First-principles data

* Zr4YO9 (P1, No. 1): HSE06 calculated minimum direct band gap 1.07 eV
* Bi6SeO12 (R-3): Boltzmann equation in r²SCAN proportion of κ_L due to wave-like phonon tunnelling at room temperature (Boltzmann equation, r2SCAN) 26.19 %, ratio of maximum to minimum directional lattice thermal conductivity at room temperature from the Boltzmann transport equation with the r2SCAN functional 1.69, r2SCAN BTE phonon thermal conductivity κ_ph in the direction of poorest heat conduction at room temperature 1.37 W/(m K), average phonon linewidth-to-frequency ratio at room temperature from the Boltzmann transport equation with r2SCAN 4.75 %, average lattice thermal conductivity at room temperature (r2SCAN) 1.68 W/(m K)
* MoAlO3 (C2/c, No. 15): r²SCAN+U ΔH_f -2.58 eV atom⁻¹
* Sc2BC2 (I4/mmm, No. 139): r2SCAN mean atomic volume 11.9 Å^3/atom
* Fe2DyB2 (I4/mmm, No. 139): r2SCAN (remark: 4f moments left out; the magnetic order is undecided) largest atomic magnetic moment 1.71 Bohr magnetons, volume magnetization μ_0M 0.59 T, magnitude of the spin polarization at the Fermi level 0.00 %, FM stabilisation energy against the most favourable competing order 3 meV per magnetic atom
* Tm2Sr3Ge3O12 garnet: r2SCAN mean atomic volume 13.8 Å^3/atom
* Gd3As2Te (P-3m1, No. 164): r2SCAN mass per unit volume 7.68 g/cm^3, signed distance to the hull of all other phases (positive above) -9 meV/atom, crystal binding energy relative to isolated atoms 5.09 eV atom⁻¹, density of states at the Fermi level 0.28 per eV per atom
* MgZn3O4 (P3m1), temperature: 300: Boltzmann equation in PET-MAD, on a structure that the potential relaxed and DFT didn't MLIP-BTE ⟨κ_lat⟩ at room temperature 36.86 W/(m K), lattice thermal conductivity along the most conductive direction at room temperature from the Boltzmann transport equation with a machine-learned potential 41.20 W/(m K), κ_L along the lowest-κ direction at room temperature (MLIP, BTE) 28.16 W/(m K), ratio of maximum to minimum directional lattice thermal conductivity at room temperature from the Boltzmann transport equation with a machine learning interatomic potential 1.46, mean phonon thermal conductivity κ_ph at room temperature for isotopically pure material (Boltzmann transport, machine-learned force field) 40.31 W/(m K), average phonon broadening relative to mode frequency at room temperature from the BTE with a machine-learning force field 0.76 %
* NbO2 (P21/c), (001) surface: r²SCAN+rVV10 surface energy per unit area 1.47 J m-2
* Cu9Mn3Nd2As7 (P-6, No. 174): r2SCAN mean atomic volume 16.0 Å^3/atom; vs measured: volume 16.05 Å³/atom (173 K, diffraction)
* CaScPd2 (P4/mmm): r2SCAN mass per unit volume 6.27 g/cm^3, signed distance to the hull of all other phases (positive above) -5 meV/atom, crystal binding energy relative to isolated atoms 4.39 eV atom⁻¹, density of states at the Fermi level 0.53 per eV per atom
* Cu3Au-type SnNi3: r²SCAN, with independent particles extinction coefficient k of the film at 193 nm 1.98, Re(ñ) of the film at 193 nm 1.56
* Ga2Cd4HgSe8 (I-4m2, No. 119), temperature: 600, bands: hse06, carriers: electrons, doping: 19: strained cells' stresses (r²SCAN+rVV10) input longitudinal modulus for the AMSET calculation 67 GPa
* AlYSe3 (100) surface (Pm, No. 6): r2SCAN (remark: may be polar) surface energy per unit area 0.35 J m-2
* Sn2MnO6 (P4_2/mnm, No. 136): r2SCAN mean atomic volume 11.1 Å^3/atom
* Co2NpGe2 (I4/mmm, No. 139): r2SCAN mass per unit volume 10.22 g/cm^3, signed distance to the hull of all other phases (positive above) -45 meV/atom, crystal binding energy relative to isolated atoms 4.76 eV atom⁻¹, density of states at the Fermi level 0.51 per eV per atom
* RbVH2P2O6 (Cmc2_1, No. 36): r²SCAN+U mass per unit volume 3.11 g/cm^3, signed distance to the hull of all other phases (positive above) -20 meV/atom
* CdAg2SiSeS3 (Cm, No. 8): HSE06 calculated bandgap 1.90 eV
* zircon-type dysprosium orthoarsenate: DD-r²SCANH (remark: 4f levels left out) excess of the smallest direct bandgap over the fundamental bandgap at the DD-r2SCANH level 0.00 eV
* Zn9Ni2Sc3 (Immm, No. 71): r2SCAN modulus of elasticity in shear 31 GPa, modulus of elasticity in tension 84 GPa
* Zn3Sr2As2O2 (I4/mmm, No. 139): r2SCAN mass per unit volume 5.81 g/cm^3, signed distance to the hull of all other phases (positive above) -4 meV/atom, crystal binding energy relative to isolated atoms 3.65 eV atom⁻¹
* SnSc2Te4 (C2/m, No. 12): r²SCAN+rVV10 phonon MFP at 50% of cumulative κ_L at room temperature from the Boltzmann transport equation with r2SCAN 15.8 nm, four-phonon scattering rate of heat-carrying phonons normalized to their total rate at room temperature (Boltzmann equation, r2SCAN functional) 9.0 %
* Ga7Na2Ge (100) surface (P-4m2, No. 115): r2SCAN surface energy per unit area 0.60 J m-2
* CuCa2Ge2 (C2/m, No. 12): r²SCAN, from the optical spectrum Drude plasma frequency 3.30 eV